DFT-PBE run on FeCo2O4 in Fd-3m finished: formation energy = -1.10 eV per atom
PBE+D3(BJ) run on trigonal In3P2As in P3m1 (remark: doubtful: the gap is so narrow that the bands may be crossed or inverted) finished: calculated band gap = 0.11 eV
DFT-r2SCAN run on monoclinic WGeSi in Cm, -3% uniaxial strain along [010] finished: lattice constant a = 8.671 Å, lattice constant b = 3.170 Å, lattice constant c = 12.75 Å, density = 11.26 g/cm³, mean distance to the nearest neighbour = 2.610 Å, shortest distance from Si to its first shell of neighbours = 2.575 Å
DFT-PBEsol run on RuCo2PdSi8 in Pmmm, at 12 GPa finished: lattice constant a = 3.685 Å, lattice constant b = 5.743 Å, lattice constant c = 7.350 Å, density = 5.872 g/cm³, mean distance to the nearest neighbour = 2.276 Å, shortest distance from Si to its first shell of neighbours = 2.234 Å
GW (G0W0 from PBE) run on InAl2Sb3 in P3m1, -0.5% uniaxial strain along [0001] finished: calculated smallest direct gap = 1.264 eV
DFT-PBEsol run on monoclinic HfTiGeSi3 in C2, +1% uniaxial strain along [100] finished: longest distance from Ge to its first shell of neighbours = 3.309 Å, mean transverse strain = -0.169 %
DFT-PBEsol run on PtCu5Al6 in Pmmm finished: calculated band gap = 0.00 eV
MACE-MPA-0 (machine-learned potential) run on GeSnSSe in P4/mmm finished: volume = 24.0 Å³ per atom
MACE-MPA-0 (machine-learned potential) run on rhombohedral TiHfCN in R3m, +1.2% uniaxial strain along [1-100] finished: volume = 11.1 Å³ per atom
rev-vdW-DF2 run on CuGe2Sn3O6 in P4mm finished: lattice constant a = 3.769 Å, lattice constant c = 13.63 Å, density = 5.669 g/cm³, mean distance to the nearest neighbour = 2.118 Å
DFT-PBEsol run on tetragonal TaSbO5 in I4mm, at 20 GPa finished: lattice constant a = 5.254 Å, lattice constant c = 7.880 Å, density = 5.843 g/cm³, mean distance to the nearest neighbour = 1.823 Å
DFT-r2SCAN run on rhombohedral InGa3AlP5 in R3m, +2.25% biaxial strain in the (0001) plane finished: volume = 22.1 Å³ per atom
DFT-PBEsol run on γ-WO3 finished: shortest distance from O to its first shell of neighbours = 1.789 Å, longest distance from O to its first shell of neighbours = 2.024 Å
DFT-PBE run on trigonal InBP2 in P3m1 finished: density = 4.240 g/cm³, mean distance to the nearest neighbour = 2.141 Å, lattice constant a = 3.653 Å, lattice constant c = 6.356 Å, mean distance from the In site to its 4 nearest neighbours = 2.475 Å
DFT-PBE run on cubic Ti6Mn6B in Fd-3m finished: lattice constant a = 11.18 Å
DFT-r2SCAN run on TiNbCu4 in Amm2, -0.5% biaxial strain in the (001) plane finished: longest distance from Cu to its first shell of neighbours = 2.883 Å, strain normal to the (001) plane = 0.561 %
PET-OMat-S (machine-learned potential) run on cubic NiPdRh4S8 in F-43m, -2.4% biaxial strain in the (001) plane finished: energy relative to the unstrained cell = 9.415 meV/atom, mean in-plane stress, positive in tension = -4.247 GPa
SevenNet-l3i5 (machine-learned potential) run on cubic CoAl3 in Pm-3m, +1.2% uniaxial strain along [111] (remark: without LO-TO splitting) finished: highest zone-center phonon = 423 cm⁻¹
DFT-PBEsol run on anatase TiO2, +1% biaxial strain in the (110) plane finished: energy relative to the unstrained cell = 1.347 meV/atom, mean in-plane stress, positive in tension = 2.100 GPa
PET-OMat-S (machine-learned potential) run on cubic Ba2LaFeO6 in Fm-3m finished: lowest optical phonon at the zone centre (negative if imaginary) = 57.65 cm⁻¹
SevenNet-0 (machine-learned potential) run on monoclinic ZrGeSi2O8 in C2/m finished: shear modulus (Hill average) = 126.2 GPa, Young's modulus (Hill average) = 319.9 GPa, Poisson's ratio (Hill average) = 0.267, longitudinal speed of sound in a polycrystal = 8.917 km/s, transverse speed of sound in a polycrystal = 5.026 km/s, elastic Debye temperature = 782.2 K
DFT-PBE run on rhombohedral In2Ga2AlAs5 in R3m, +2% uniaxial strain along [1-100] finished: lattice constant a = 4.243 Å, lattice constant c = 51.24 Å, density = 4.868 g/cm³, mean distance to the nearest neighbour = 2.526 Å, shortest distance from As to its first shell of neighbours = 2.472 Å, longest distance from As to its first shell of neighbours = 2.673 Å
PET-OMat-S (machine-learned potential) run on C11b Hf2Cu finished: formation energy = -0.16 eV per atom
DFT-PBEsol run on wurtzite GaP in P63mc finished: elastic constant C33 = 188.7 GPa, elastic constant C44 = 42.55 GPa, Poisson's ratio (Hill average) = 0.243, Vickers hardness (empirical estimate) = 7.933 GPa, longitudinal speed of sound in a polycrystal = 6.092 km/s, transverse speed of sound in a polycrystal = 3.551 km/s; vs measured: GaP (F-43m): Poisson's ratio 0.31 (single crystal), Vickers hardness 9.4 GPa (50 g load), longitudinal speed of sound 6.33 km/s, transverse speed of sound 3.75 km/s
DFT-PBEsol run on cubic KF in Fm-3m, -2% uniaxial strain along [001] finished: volume = 18.5 Å³ per atom; vs measured: unstrained KF (Fm-3m): volume 19.11 Å³/atom (diffraction)
DFT-r2SCAN run on rhombohedral YSc2InN4 in R3m finished: static dielectric constant = 45.7
DFT-PBE run on Cu2Sb in P4/nmm finished: volume = 16.7 Å³ per atom; vs measured: volume 16.28 Å³/atom (diffraction)
r²SCAN+D3(BJ)-ATM run on γ-InSe, +3% uniaxial strain along [0001] finished: volume = 30.5 Å³ per atom
vdW-DF-C09 run on orthorhombic WMo3S8 in Imm2, +0.5% biaxial strain in the (010) plane finished: hole mass (harmonic mean over directions) = 0.666 m_e
DFT-r2SCAN run on orthorhombic MnFePd3Ni3 in Pmmm finished: density of states within about 0.2 eV of the Fermi level = 0.462 states/eV per atom, spin polarisation near the Fermi level = -43.76 %, largest spin moment on one atom = 3.932 μB
DFT-PBEsol run on Zn2PBr, sheet, +1.5% uniaxial strain along a shortest lattice vector finished: calculated band gap = 0.18 eV
DFT-PBEsol run on orthorhombic Ti2NiSi6 in Immm finished: formation energy = -0.35 eV per atom